Hydrogen at an interstitial site in Pd$_{4}$SrLi (Cmmm) was studied in LDA, where its binding energy of one added H atom equals 0.60 eV, its volume that one added H atom takes up equals 2.8 Å³ and its change of the cell's net moment with one H atom added equals 0.00 μB.

Within a hybrid's calculation of manganese's light (HSE06 ΔSCF on r2SCAN+U's structure, scaled to measurement), Ca$_{3}$CN$_{2}$S$_{2}$ (C2/m) is found to have an energy of Mn²⁺'s emission of 2.05 eV.

sodium molybdate (Cmcm) was studied in r²SCAN, where its energy of formation equals -2.20 eV per atom. As measured, Na2MoO4 (Fd-3m) has a formation enthalpy of -1468.1 kJ/mol (298 K).

Within r²SCAN, Si: the Si(001) surface with 2 C and 1 O added, structure 813bdd is found to have an energy from the start of -1.17 eV.

Within r2SCAN+D4, Ge2SeS (P21/m) is found to have a calculated band gap of 1.24 eV. In experiments on Ge2SeS (alloy, Pnma), the band gap is 1.28 eV (optical absorption).

Within HSE06, Li$_{4}$Rb$_{2}$O$_{3}$ (I4/mmm) is found to have a calculated band gap of 3.11 eV.

Within r2SCAN+rVV10, PbMo$_{2}$Ta$_{7}$ (P4/nmm) is found to have a net moment of 0.00 μB per atom.

Within r²SCAN, Ba2ScInO5 (P4/nmm) is found to have a net moment of 0.00 μB per atom.